| crystal | symmetry | system | expt. | theory | remark | result |
|---|---|---|---|---|---|---|
| TaMo5 | C2/m | - | - | EAM (force field) | - | lowest zone-center optical phonon frequency (negative if imaginary) 135.4 cm^-1 |
| MgAs2O6 | P-31m | -0.8% [11-20] uniaxial strain | - | r²SCAN | - | lowest zone-center optical phonon frequency (negative if imaginary) 196.2 cm^-1 |
| MAX-phase Ta2GaC | - | +2.4% [1-100] uniaxial strain | - | GGA-PBEsol | - | lowest zone-center optical phonon frequency (negative if imaginary) 63.40 cm^-1 |
| V4Mo | R-3m | at 4 GPa | - | GGA-PBEsol | - | lowest zone-center optical phonon frequency (negative if imaginary) 217.1 cm^-1 |
| omega-phase Zr | - | - | - | r²SCAN | - | lowest zone-center optical phonon frequency (negative if imaginary) 89.39 cm^-1 |
| Y2LuAlO6 | R-3 | - | - | r²SCAN | - | lowest zone-center optical phonon frequency (negative if imaginary) 136.5 cm^-1; one-third of the trace of the high-frequency dielectric tensor 3.986; directionally averaged long-wavelength refractive index 1.997; Δn (ne − no) -0.133 |
| B2BrI5 | Pm | at 4 GPa | - | r2SCAN+D3(BJ) | - | lowest zone-center optical phonon frequency (negative if imaginary) 46.26 cm^-1 |
| YAP (YAlO3) | - | - | electronic permittivity = 3.625 (orthorhombic distorted perovskite (Pbnm), single crystal, along b, 300 K, spectroscopic ellipsometry), refractive index = 1.95 (single crystal, at 370 nm, Ce-activated) | GGA-PBEsol | - | lowest zone-center optical phonon frequency (negative if imaginary) 128.1 cm^-1; one-third of the trace of the high-frequency dielectric tensor 4.157; directionally averaged long-wavelength refractive index 2.039 |
| Ti4BN3 | Pm-3m | - | - | PET-MAD-S 1.6 (machine-learned potential) | - | lowest zone-center optical phonon frequency (negative if imaginary) 236.0 cm^-1 |
| In3Ga3SSe5 | Cm | - | - | r2SCAN+D3(BJ) | - | lowest zone-center optical phonon frequency (negative if imaginary) 46.66 cm^-1 |
| Ti3Mo | Cmcm | - | - | PET-OMAD-S (machine-learned potential) | - | lowest zone-center optical phonon frequency (negative if imaginary) 66.14 cm^-1 |
| CuSiAsTe | R3m | - | - | r²SCAN | - | lowest zone-center optical phonon frequency (negative if imaginary) 55.04 cm^-1 |
| CaPd2AgZn2 | P-3m1 | - | - | GGA-PBEsol | - | lowest zone-center optical phonon frequency (negative if imaginary) 65.44 cm^-1 |
| Ag3BiTe4 | C2/m | - | - | MACE-MPA-0 (machine-learned potential) | - | lowest zone-center optical phonon frequency (negative if imaginary) 25.15 cm^-1 |
| Pb2CdSn2S5 | R-3m | ε_biax = +1.5% in the (0001) plane | - | r²SCAN | - | lowest zone-center optical phonon frequency (negative if imaginary) -41.58 cm^-1 |
| Ga5Al3Sb8 | R3m | - | - | GGA-PBEsol | - | lowest zone-center optical phonon frequency (negative if imaginary) 23.68 cm^-1; average κL at 300 K 24.41 W/(m·K); in-plane (⊥ c) lattice thermal conductivity at 300 K 26.51 W/(m·K); c-axis lattice thermal conductivity at 300 K 20.20 W/(m·K); orientation-averaged phonon thermal conductivity at 300 K for isotopically pure material 24.88 W/(m·K) |
| Sc5InYN7 | R3m | - | - | GGA-PBEsol | - | lowest zone-center optical phonon frequency (negative if imaginary) 76.31 cm^-1; average κL at 300 K 11.68 W/(m·K); in-plane (⊥ c) lattice thermal conductivity at 300 K 13.11 W/(m·K); c-axis lattice thermal conductivity at 300 K 8.813 W/(m·K); orientation-averaged phonon thermal conductivity at 300 K for isotopically pure material 11.68 W/(m·K) |
| Ca2HgNBi | P4/mmm | - | - | HSE | - | lowest zone-center optical phonon frequency (negative if imaginary) 39.19 cm^-1 |
| NbFeSb half-Heusler | - | ε_biax = -3% in the (001) plane | unstrained NbFeSb (F-43m): thermal conductivity = 17 W/(m K) (polycrystal, 295 K), thermal conductivity = 17.3 W/(m K) (polycrystal, 99% dense, 295 K, less the electrons' part, laser flash) | r²SCAN | - | lowest zone-center optical phonon frequency (negative if imaginary) 192.1 cm^-1; average κL at 300 K 34.87 W/(m·K); in-plane (⊥ c) lattice thermal conductivity at 300 K 36.90 W/(m·K); c-axis lattice thermal conductivity at 300 K 30.80 W/(m·K); orientation-averaged phonon thermal conductivity at 300 K for isotopically pure material 35.26 W/(m·K) |
| SrZnGa | P63/mmc | - | - | r²SCAN | - | lowest zone-center optical phonon frequency (negative if imaginary) 74.24 cm^-1 |
| ZnInAlSeTe3 | P1 | - | - | HSE | - | lowest zone-center optical phonon frequency (negative if imaginary) 60.31 cm^-1 |
| Cs2Cd2SPo2 | C2/m | +2% uniaxial strain along [001] | - | r²SCAN | - | lowest zone-center optical phonon frequency (negative if imaginary) 32.38 cm^-1 |
| Hf2NiAg | Fm-3m | - | - | PET-OMat-S (machine-learned potential) | - | lowest zone-center optical phonon frequency (negative if imaginary) 37.49 cm^-1 |
| Si2ClF5 | I4mm | - | - | LDA | doubtful: it relaxed to a cell whose proportions differ from the given one's by over 8% | lowest zone-center optical phonon frequency (negative if imaginary) -74.01 cm^-1 |
| BaCaC4N4S4 | C2 | - | - | PET-OMAD-S (machine-learned potential) | - | lowest zone-center optical phonon frequency (negative if imaginary) 33.08 cm^-1 |
| Ga3AlPAs3 | Pmm2 | ε_biax = +1.5% in the (001) plane | - | r2SCAN+D4 | - | lowest zone-center optical phonon frequency (negative if imaginary) 78.74 cm^-1; one-third of the trace of the high-frequency dielectric tensor 10.16; directionally averaged long-wavelength refractive index 3.188 |
| Ga3AlSb3N | Pmm2 | - | - | HSE | - | lowest zone-center optical phonon frequency (negative if imaginary) 50.88 cm^-1 |
| BaYAgSSe2 | Cmcm | - | - | r²SCAN | - | lowest zone-center optical phonon frequency (negative if imaginary) 53.09 cm^-1; average κL at 300 K 2.117 W/(m·K); orientation-averaged phonon thermal conductivity at 300 K for isotopically pure material 2.131 W/(m·K) |
| Ga3AlAsSb3 | Pmm2 | - | - | SevenNet-0 (machine-learned potential) | - | lowest zone-center optical phonon frequency (negative if imaginary) 51.59 cm^-1 |
| CaIn2O4 | Fd-3m | - | - | r²SCAN | - | lowest zone-center optical phonon frequency (negative if imaginary) 94.35 cm^-1; one-third of the trace of the high-frequency dielectric tensor 3.715; directionally averaged long-wavelength refractive index 1.927; Δn (ne − no) 0.000 |
| Sn2S3Se | P-1 | ε_biax = +1.6% in the (100) plane | - | r2SCAN+D3(BJ) | - | lowest zone-center optical phonon frequency (negative if imaginary) 68.91 cm^-1 |
| IrAsO4 | I41md | - | - | GGA-PBEsol | - | lowest zone-center optical phonon frequency (negative if imaginary) -82.63 cm^-1 |